{"formula": "SiP", "sg": "R-3m", "xc": "LDA", "volume per atom [Å3/atom]": 19.3, "measured": "SiP (Cmc21): volume 20.64 Å³/atom (293 K, diffraction)"}
{"formula": "Ag3PO4", "sg": "No. 161", "xc": "r2SCAN", "volume per atom [Å3/atom]": 13.7, "measured": "Ag3PO4 (P-43n): volume 13.68 Å³/atom (diffraction)"}
{"formula": "TiRu2Sb", "sg": "No. 123", "xc": "PBEsol", "directionally averaged resistivity–mean free path product [10⁻¹⁶ Ω m²]": 15.15, "resistivity–mean free path product in the basal plane [10⁻¹⁶ Ω m²]": 22.14, "(ρλ)_c [10⁻¹⁶ Ω m²]": 9.284, "Poisson's ratio νH in the Hill approximation": 0.326, "polycrystalline longitudinal elastic wave velocity vl [km s⁻¹]": 5.762, "aggregate shear-wave velocity VS [km s⁻¹]": 2.929}
{"formula": "CsMg2Cd2P3", "sg": "No. 166", "xc": "PBEsol", "harmonic average of the effective mass of holes over crystal directions [m0]": 0.155, "isotropic shear modulus μ (Hill approximation) [GPa]": 27.98, "Hill Young's modulus EH [GPa]": 69.29, "single-crystal elastic constant C11 [GPa]": 96.64, "single-crystal elastic constant C12 [GPa]": 36.16}
{"formula": "Mo3WO8", "sg": "No. 221", "xc": "PBEsol+SOC", "remark": "doubtful: a missing or small moment may come from starting with too little spin, or none", "net magnetic moment μ [μB per atom]": 0.49}
{"formula": "SnSi11", "sg": "No. 156", "xc": "r2SCAN", "remark": "without LO-TO splitting", "top zone-centre optical mode [cm⁻¹]": 501}
{"formula": "ZnTe", "sg": "No. 181", "case": "uniaxial [1-100] strain of -1.6%", "xc": "HSE06", "computed E_gap [eV]": 1.44, "measured": "unstrained ZnTe (phase not stated): band gap 2.26 eV (300 K, direct; zincblende and wurtzite not distinguished)"}
{"formula": "Zr3MnO", "sg": "No. 221", "case": "uniaxial [110] strain of -3%", "xc": "BEEF-vdW", "density of states within about 0.2 eV of the Fermi energy [states/eV per atom]": 0.879, "spin polarization ratio near the Fermi energy [%]": -20.85, "maximum local spin moment [Bohr magnetons]": 3.450, "strain energy [meV/atom]": 7.221, "longitudinal stress in uniaxial tension (+) or compression (−) [GPa]": -4.260}
{"formula": "FeGe2", "sg": "No. 136", "xc": "PBEsol", "bulk modulus K [GPa]": 131}
{"formula": "Sr2CuCoSi2", "sg": "No. 115", "xc": "r2SCAN+rVV10", "computed E_gap [eV]": 0.00}
{"formula": "CdZn2S3", "sg": "Cc", "case": "at 4 GPa", "xc": "DD-r2SCANH", "computed E_gap [eV]": 3.55}
{"formula": "LaTa2Ir2", "sg": "Fmmm", "xc": "LDA", "density of states within about 0.4 eV of the Fermi energy [states/eV per atom]": 0.622}